When trigonal Co2Pt7 [P-31m, No. 162] is calculated with DFT (r2SCAN), the calculated band gap E_g is 0.00 eV.
When tetragonal Ti2Co3Ni2Al3 [P4mm, No. 99] is calculated with PBEsol+DMFT, the calculated band gap E_g is 0.00 eV.
When monoclinic TiMoSe4 [P2/m, No. 10] is calculated with vdW-DF, the calculated band gap E_g is 0.00 eV.
We ran r2SCAN+rVV10 on X2-Y2SiO5 ((010) plane strained biaxially by +1.5%) and found that its calculated band gap E_g is 5.25 eV. Experimentally, unstrained Y2SiO5 (C2/c) has an optical gap of 6.69 eV (8 K).
We ran hybrid DFT (HSE06) on trigonal Ta2Sn3S3Se7 [P3m1, No. 156] and found that its calculated band gap E_g is 0.00 eV.
When trigonal HgZnSi2O6 [P3m1, No. 156] is calculated with LDA (VWN), the calculated band gap E_g is 0.00 eV.
When VMo3 [Fm-3m] (at 5 GPa) is calculated with HISS, the calculated band gap E_g is 0.00 eV.
When monoclinic Co4NiCu5 [Cm, No. 8] ((100) plane strained biaxially by +2.4%, remaining dimensions unchanged) is calculated with DFT (PBEsol), the calculated band gap E_g is 0.00 eV.
We ran hybrid DFT (HSE06) on Ga6AlN3Sb4 [R3m] and found that its calculated band gap E_g is 0.00 eV.
When Mn4FePtNi4 [P4mm] is calculated with optB88-vdW, the calculated band gap E_g is 0.00 eV.
When tetragonal UPtGa5 [P4/mmm, No. 123] is calculated with hybrid DFT (HSE06) (remark: not the ground state), the calculated band gap E_g is 0.00 eV. In experiments on UPtGa5 (P4/mmm), the band gap is 0 eV (a metal, no gap).
When tetragonal MnRhPd6 [P4/mmm, No. 123] is calculated with PBEsol+SOC (remark: doubtful), the calculated band gap E_g is 0.00 eV.
We ran hybrid DFT (HSE06) on monoclinic La5Nb2O12 [C2/m, No. 12] (+0.75% axial strain in the [100] direction) and found that its calculated band gap E_g is 0.00 eV.
When triclinic C4H20Cl6Ir2O6 [P-1, No. 2] (-1.5% axial strain in the [100] direction) is calculated with HSE12, the calculated band gap E_g is 4.23 eV.
We ran hybrid DFT (HSE06) on trigonal Zn3SSe2 [P3m1, No. 156] and found that its calculated band gap E_g is 2.55 eV.
We ran MS-PBEl on trigonal ZrSnPt3Se10 [P3m1, No. 156] and found that its calculated band gap E_g is 0.00 eV.